DFT results

HSE06 predicts that K2CeSbSe4 [P2/m] has a calculated minimum vertical gap between the valence and conduction bands of 1.92 eV. r²SCAN+U gives MnTl₂GeF₆ [Fm3̄m] a calculated minimum vertical gap between the valence and conduction bands of 2.78 eV and a calculated band gap with SOC of 2.39 eV. r²SCAN+rVV10 gives C20H24Cl4N2O4Pd [P-1] a calculated minimum vertical gap between the valence and conduction bands of 2.08 eV. HSE06 gives Cu3Nb2O8 [P-1] a calculated minimum vertical gap between the valence and conduction bands of 3.35 eV. In experiments on Cu3Nb2O8 (P-1), the band gap is 2.5 eV (film, 145 nm, 295 K, UV-vis absorption edge). HSE06 predicts that Na₅BiP₄O₁₄ [P1̄] has a calculated minimum vertical gap between the valence and conduction bands of 6.04 eV, a calculated band gap with SOC of 5.13 eV and a calculated direct band gap with SOC of 5.13 eV. r2SCAN gives CrCmOS2 [C2/m] a calculated minimum vertical gap between the valence and conduction bands of 1.21 eV. HSE06 gives USc₂Cs₂Se₆ [C2/m] a calculated minimum vertical gap between the valence and conduction bands of 2.59 eV. HSE06 predicts that InScLi₂Cl₆ [R3̄] has a calculated minimum vertical gap between the valence and conduction bands of 4.22 eV and a calculated band gap with SOC of 3.92 eV. HSE06 gives InCuP₂Se₆ [P3̄1c] a calculated minimum vertical gap between the valence and conduction bands of 1.27 eV and a calculated band gap with SOC of 1.25 eV. HSE06 gives Na3Ca3InP4 [P63mc] a calculated minimum vertical gap between the valence and conduction bands of 1.66 eV and a calculated band gap with SOC of 1.66 eV. HSE06 predicts that argyrodite Li₆O₅PCl has a calculated minimum vertical gap between the valence and conduction bands of 7.29 eV and a calculated band gap with SOC of 7.28 eV. r²SCAN+rVV10 gives SnAuBaNaS₄ [I4̄] a calculated minimum vertical gap between the valence and conduction bands of 1.36 eV and a calculated band gap with SOC of 0.77 eV.